1. wurtzite ZnS [P63mc]: BLYP+U volume 21.5 Å³/atom [lab value: volume = 19.81 Å³/atom (diffraction)]
2. Ca2 O6 Pb1 Zr1 [No. 12]: SevenNet-l3i5 (machine-learned potential) Debye temperature from elastic constants 447.0 K
3. europium hydride chloride (EuHCl) [No. 129]: PBEsol density ρ 6.018 g/cm3, mean nearest-neighbor separation 2.574 angstrom, unit-cell parameter a 3.913 angstrom, unit-cell edge length c 6.792 angstrom, average nearest-neighbor distance around H (CN = 4) 2.389 angstrom [lab value: a = 4.07 Å (powder, Guinier X-ray diffraction)]
4. C1 N1 V1 Zr1 [No. 51]: HSE06 volume 10.6 Å³/atom